With LMBJ, we obtain for MgZn5CdSe7 in Cm a computed bandgap of 2.69 eV. With optB86b-vdW, we obtain for LaAu2In2 in I4/mmm a computed bandgap of 0.00 eV. Calculations on cubic IrRh3 in Pm-3m, cubic with PBEsol+DMFT yield a computed bandgap of 0.00 eV. Calculations on In5AlP4As2 in P3m1 (+0.8% biaxial strain in the (0001) plane) with GW (G0W0 from HSE06) yield a computed bandgap of 1.38 eV. Calculations on rhombohedral Zn3Ga in R-3m, rhombohedral with DFT-r2SCAN yield a computed bandgap of 0.00 eV. With r2SCANh, we obtain for InGa3PAs3 in R3m (+3% uniaxial strain along [1-100], other dimensions held) a computed bandgap of 0.75 eV. Calculations on tetragonal AuMgCu2 in P4/mmm, tetragonal (using the AuAgCu2 cell parameters) with DFT-HSE06 yield a computed bandgap of 0.00 eV. Calculations on monoclinic HfZrBr8 in P2, monoclinic with HSE06+D3 yield a computed bandgap of 4.06 eV. Calculations on ZrGeO4 in I41/a (+1.6% biaxial strain in the (100) plane, other dimensions held) with DFT-HSE06 yield a computed bandgap of 5.61 eV. Calculations on rhombohedral MnCoF6 in R-3, rhombohedral with revPBE0 (remark: not the ground state) yield a computed bandgap of 3.03 eV. With DFT-HSE06, we obtain for orthorhombic Cd2OTe in Pnma, orthorhombic a computed bandgap of 0.00 eV. With optB88-vdW, we obtain for RbAcSeTe in R3m a computed bandgap of 1.97 eV. As measured, Cs2PtBr6 (Fm-3m) has an optical gap of 1.88 eV (powder). With HSE06@PBE, we obtain for vacancy-ordered double perovskite cesium hexabromoplatinate(IV) a computed bandgap of 2.37 eV. With rVV10, we obtain for monoclinic HfTeHI in Cm, monoclinic a computed bandgap of 1.35 eV. In the lab, SnTe (NaCl type, Fm-3m) shows a band gap of 0.3 eV. Calculations on SnTe in Cmc21 with M06-SX yield a computed bandgap of 0.73 eV. With optB88-vdW, we obtain for ZnTiN2 in I-42d a computed bandgap of 1.70 eV.